vdW-DF3-opt2 predicts that Ba₂TcH₇ (Cm, monoclinic) (applied [001]–[010] shear of +4.5%) has a computed smallest direct gap of 1.656 eV.

HSE06 gives ordered Sr₀.₅Ca₀.₅S (R3̄m, rhombohedral) (+1% biaxial strain parallel to (101̄0)) a computed smallest direct gap of 4.132 eV.

HLE16 predicts that FrK4Br5 (Immm) (+2.4% uniaxial strain along [010]) has a computed smallest direct gap of 6.255 eV.

HSE12 predicts that ordered Mg₀.₂₅Hg₀.₇₅S (P4̄3m, cubic) has a computed smallest direct gap of 1.666 eV and a hole effective mass (harmonic mean over directions) of 0.340 mₑ.

HSE06 predicts that ordered Al₁.₅Ga₀.₅O₃ (Pc, monoclinic) ([010] axis strained by +2%, remaining dimensions unchanged) has a computed smallest direct gap of 6.197 eV. In the lab, Al1.5Ga0.5O3 (alloy, R-3c) shows a band gap of 7.88 eV (film, XPS energy-loss onset).

HSE12 gives Ag2TeCl6 (R-3) a computed smallest direct gap of 3.838 eV.

HSE06 gives alpha-cristobalite SiO₂ a computed smallest direct gap of 7.418 eV. Experimentally, SiO2 (P42/mnm) has an optical gap of 8.75 eV (single crystal, 290 K, optical absorption threshold).

PBEsol predicts that Ruddlesden-Popper Sr₂TiO₄ (+1.5% biaxial strain parallel to (110)) has a computed smallest direct gap of 2.120 eV.

B1WC gives CdZn₃Se₃Te (P3m1, trigonal) (uniaxial strain ∥ [112̄0]: +0.75%) a computed smallest direct gap of 0.651 eV.

r2SCAN+D4 predicts that Ga₃Al₂AsSb₄ (Imm2, orthorhombic) (uniaxial strain ∥ [010]: -1.5%) has a computed smallest direct gap of 0.633 eV.

HSE06 predicts that In₆AlP₅As₂ (R3m, rhombohedral) has a computed smallest direct gap of 1.151 eV and a hole effective mass (harmonic mean over directions) of 0.221 mₑ.

HSE06 predicts that ordered Na₁.₅Li₀.₅Se (P4̄m2, tetragonal) has a computed smallest direct gap of 3.212 eV.

HSE06 gives Al₅NAs₄ (R3m, rhombohedral) a computed smallest direct gap of 0.533 eV and a hole effective mass (harmonic mean over directions) of 0.271 mₑ.

HSE06 predicts that ordered Mg₀.₇₅Zn₀.₂₅O (Pmm2, orthorhombic) (-1.5% biaxial strain parallel to (001)) has a computed smallest direct gap of 4.663 eV.

evGW0@r2SCAN gives Cd₂HgSTe₂ (Imm2, orthorhombic) a computed smallest direct gap of 0.817 eV.

HSE06 predicts that Li3MoO3F3 (R3) (-1% biaxial strain in the (0001) plane) has a computed smallest direct gap of 5.766 eV.

vdW-DF-cx gives GaAl₂P₂Sb (I4̄m2, tetragonal) a computed smallest direct gap of 1.106 eV.

GW (G0W0 from LDA) gives KLiS (P4/nmm, tetragonal) (at the lattice parameters of RbLiS) a computed smallest direct gap of 4.517 eV.

HSE06+D3(BJ) gives Lu₂IClBr₄ (P1, triclinic) a computed smallest direct gap of 4.483 eV, a modulus of rigidity (Hill average) of 6.95 GPa, an aggregate Young's modulus Y (VRH) of 17.92 GPa and a polycrystalline Poisson's ratio ν (Hill average) of 0.288.

DD-PBE0 predicts that SnSiS₂Se₂ (C2, monoclinic) has a computed smallest direct gap of 3.077 eV.

DD-r2SCANH predicts that MgCdZn₂TeSe₃ (Cm, monoclinic) has a computed smallest direct gap of 2.627 eV.

HSE06 gives CdAs₂ (Pna2₁, orthorhombic) a computed smallest direct gap of 1.624 eV.

vdW-DF-cx predicts that HfTiSn₂C₄ (P3m1, trigonal) has a computed smallest direct gap of 1.147 eV.

HSE06 gives LiZn₂ScO₄ (I4̄2m, tetragonal) a computed smallest direct gap of 4.546 eV, a hole effective mass (harmonic mean over directions) of 2.503 mₑ, a modulus of rigidity (Hill average) of 36.90 GPa, an aggregate Young's modulus Y (VRH) of 99.33 GPa, a single-crystal elastic constant C11 of 125.3 GPa and a single-crystal elastic constant C12 of 96.23 GPa.